1. tetragonal uranium nickel silicide (UNi₂Si₂) (No. 129): PET-OMat-S (machine-learned potential) (remark: without LO-TO splitting) top zone-centre optical mode 379 cm-1
2. tetragonal intermetallic Mn₃Ag₄In (No. 139): MACE-MPA-0 (machine-learned potential) (remark: not the ground state; without LO-TO splitting) top zone-centre optical mode 190 cm-1
3. tetragonal intermetallic LaAg₂Cd₂ (No. 139): PET-MAD-S 1.6 (machine-learned potential) (remark: without LO-TO splitting) top zone-centre optical mode 170 cm-1
4. tetragonal intermetallic Pd₃FePt₄ (No. 123): DFT-PBEsol (remark: without LO-TO splitting) top zone-centre optical mode 262 cm-1
5. cubic intermetallic IrZn₇ (No. 225): DFT-PBEsol (remark: without LO-TO splitting) top zone-centre optical mode 226 cm-1
6. triclinic CH₃N₃O₂S (No. 2): PET-MAD-S 1.6+D3(BJ) (machine-learned potential) (remark: without LO-TO splitting) top zone-centre optical mode 3163 cm-1
7. orthorhombic intermetallic MoAg₂ (No. 63): PET-OMat-S (machine-learned potential) (remark: without LO-TO splitting) top zone-centre optical mode 212 cm-1
8. Sc5SnTe4 (I4/m): PET-OMat-S (machine-learned potential) (remark: without LO-TO splitting) top zone-centre optical mode 208 cm-1
9. beta-Mg₂Si: optB88-vdW (remark: without LO-TO splitting) top zone-centre optical mode 274 cm-1; vs experiment: highest zone-centre phonon 267 cm⁻¹ (at 300 K)
10. Pd5ZnBi (P4/mmm): PET-MAD-S 1.6 (machine-learned potential) (remark: without LO-TO splitting) top zone-centre optical mode 211 cm-1
11. tetragonal lanthanum silicide (La₃Si₂) (No. 127), cell parameters taken from Pu₃Si₂: DFT-PBEsol (remark: without LO-TO splitting) top zone-centre optical mode 447 cm-1
12. monoclinic C₇H₁₀O₅ (No. 4): r2SCAN+D3(BJ) (remark: without LO-TO splitting) top zone-centre optical mode 3330 cm-1
13. rhombohedral Mg₂Cd₂S₃Se (No. 160): PET-OMat-S (machine-learned potential) (remark: without LO-TO splitting) top zone-centre optical mode 358 cm-1
14. tetragonal intermetallic CaTiIrAl (No. 129): DFT-PBEsol (remark: without LO-TO splitting) top zone-centre optical mode 346 cm-1
15. cubic intermetallic LiNbFeSn (No. 216): PET-OMat-S (machine-learned potential) (remark: without LO-TO splitting) top zone-centre optical mode 437 cm-1
16. trigonal intermetallic La₉Ru₂Sn₃ (No. 164): PET-OMat-S (machine-learned potential) (remark: without LO-TO splitting) top zone-centre optical mode 182 cm-1
17. Li2SnO3 (Cmc21): SevenNet-0+D3(BJ) (machine-learned potential) (remark: without LO-TO splitting) top zone-centre optical mode 669 cm-1
18. monoclinic Ba₂GeS₃ (No. 15): DFT-PBEsol (remark: without LO-TO splitting) top zone-centre optical mode 278 cm-1
19. Pb2CuO2ClBr (I4mm): MACE-MPA-0 (machine-learned potential) (remark: without LO-TO splitting) top zone-centre optical mode 451 cm-1
20. hexagonal barium cobalt nickel antimonide (Ba₂CoNiSb₂) (No. 187): DFT-r2SCAN (remark: doubtful; without LO-TO splitting) top zone-centre optical mode 222 cm-1
21. Mg2Pt9Pd (P4/mmm): DFT-PBEsol (remark: without LO-TO splitting) top zone-centre optical mode 296 cm-1
22. orthorhombic AgCuHgGeS₄ (No. 40): PET-OMat-S (machine-learned potential) (remark: without LO-TO splitting) top zone-centre optical mode 323 cm-1
23. orthorhombic C₃H₂₀N₄S₁₀ (No. 42), pressurized to 0.5 GPa: r2SCAN+D3(BJ) (remark: without LO-TO splitting) top zone-centre optical mode 3207 cm-1
24. trigonal Ta₂Pt₂Se₅Te₃ (No. 156): rVV10 (remark: without LO-TO splitting) top zone-centre optical mode 220 cm-1